First-principles data

Calculations on the (11-20) surface of FrLuS2 (space group P63/mmc) (9.9 Å film) with HSE12 yield an electron affinity (EA) of 1.27 eV.
With r2SCAN-L, we obtain for the point defect Ti_{V} in cubic FeWV₂ (space group Fm-3m, #225) (1 in every 16 substituted) (remark: doubtful: it includes the strain energy of another functional's geometry) a substitutional energy of -0.15 eV.
Calculations on tetragonal Ni₂Pd₂GeSi (space group P4mm, #99) with r²SCAN yield an a of 3.567 Å and a lattice parameter c of 6.145 Å.
Calculations on a (110)-oriented surface of tetragonal ZnAg₄Pd₅ (space group P4/mmm, #123) (4.0 Å thick film) with GGA-PBEsol yield a surface energy γ of 1.51 J/m2.
Calculations on a (110)-oriented surface of tetragonal Rh₅ScMg₄ (space group P4/mmm, #123) (6.6 Å thick film) with GGA-PBEsol yield an electronic density of states near the Fermi level (within about 0.2 eV) of 0.906 states/eV per atom.
Calculations on monoclinic CdAgCuGeS₂Se₂ (space group C2, #5) with PBEsol+D3 (remark: doubtful: it includes the strain energy of another functional's geometry) yield a mixing enthalpy with respect to Fmm2 Cu₂CdGeS₂Se₂ and Fmm2 Ag₂CdGeS₂Se₂ of -6.610 meV atom⁻¹.
Calculations on the point defect Ge_{Co} in trigonal AlCo₂Si₂ (space group P-3m1, #164) (1 in every 12 substituted) with r²SCAN yield an electronic density of states near the Fermi level (within about 0.4 eV) of 0.217 states/eV per atom.
With LDA, we obtain for SrNiSi3 (space group I4mm) an electronic density of states near the Fermi level (within about 0.2 eV) of 0.317 states/eV per atom.
Calculations on a (110)-oriented surface of cubic AlCoIrMn (space group F-43m, #216) (4.1 Å thick film) with HSE (remark: doubtful) yield a net magnetic moment μ of 1.61 μB per atom.
With PBEsol+D3(BJ), we obtain for B substituting for O in MgO2 (space group Pa-3) (12.5% B) a total magnetic moment per cell of 1 Bohr magnetons and a largest on-site spin moment of 0.253 Bohr magnetons.
Calculations on RhCo3Ni2 (space group P3m1) with vdW-DF-C09 yield a net magnetic moment μ of 1.08 μB per atom.
With r²SCAN, we obtain for a (11-20)-oriented surface of rhombohedral Al₆Ag (space group R-3m, #166) (7.2 Å thick film) an electronic density of states near the Fermi level (within about 0.2 eV) of 0.361 states/eV per atom.
Calculations on cubic Mo₃Nb (space group Fm-3m, #225) with r2SCAN+rVV10 yield an electronic density of states near the Fermi level (within about 0.4 eV) of 0.498 states/eV per atom.
Calculations on an atomically thin sheet of monoclinic SnTi₂NbS₈ (space group C2, #5) (2L) with rev-vdW-DF2 yield an electronic density of states near the Fermi level (within about 0.2 eV) of 0.336 states/eV per atom.
Calculations on V substituting for Ti (12-fold site) in Ti3B2 (space group P4/mbm) (1 in 18) with MS1 (remark: doubtful: it includes the strain energy of another functional's geometry) yield a substitutional energy of -0.29 eV.
Calculations on the neutral point defect V_{Zr} (site 1 of 4) in tetragonal Zr₈C₄O (space group P-4m2, #115) (26-atom cell, chemical potentials of the pure elements) with optPBE-vdW (remark: doubtful: it includes the strain energy of another functional's geometry) yield a defect formation enthalpy ΔH_f of 4.19 eV.
With r²SCAN, we obtain for a (100)-oriented surface of monoclinic Ga₂In₃As₅ (space group C2, #5) (14.0 Å thick film) an electron affinity (EA) of 3.56 eV.
With PET-MAD-S 1.6 (machine-learned potential), we obtain for a (001)-oriented surface of monoclinic ScSeS (space group C2/m, #12) (15.1 Å thick film) a surface energy γ of 0.39 J/m2.
Calculations on La4Sb3O4 (space group C2) with HSE yield an electronic density of states near the Fermi level (within about 0.4 eV) of 0.134 states/eV per atom.
With MACE-MPA-0 (machine-learned potential), we obtain for a (010)-oriented surface of monoclinic Ga₃P₂As (space group Cc, #9) (11.7 Å thick film) a surface energy γ of 0.66 J/m2.
With SCAN, we obtain for a (100)-oriented surface of tetragonal Al₄GaSb₅ (space group I-4m2, #119) (8.7 Å thick film) a calculated direct band gap of 1.067 eV. When Al0.8Ga0.2Sb (alloy, F-43m) is measured, the band gap is 1.49 eV (300 K, cast ingot, p-type 8.6e17 to 2.8e18 cm-3, optical).
Calculations on monoclinic CoBa₂B₂O₆ (space group C2/m, #12) with HSE (remark: not the ground state) yield a shortest interatomic contact of 1.373 Å.
With HSE, we obtain for tetragonal MnCaAsH (space group P4/nmm, #129) a net magnetic moment μ of 0.96 μB per atom.
Calculations on the neutral point defect V_{O} (site 2 of 2) in hexagonal CdO (space group P6₃mc, #186) (periodic cell with 32 atoms) with LC-ωPBE yield a calculated largest eigenvalue gap in the neighborhood of the Fermi level of 5.220 eV and a calculated HOMO-LUMO energy gap ΔE_HL of 5.220 eV. Experiment gives undoped CdO (Fm-3m) a band gap of 0.8 eV.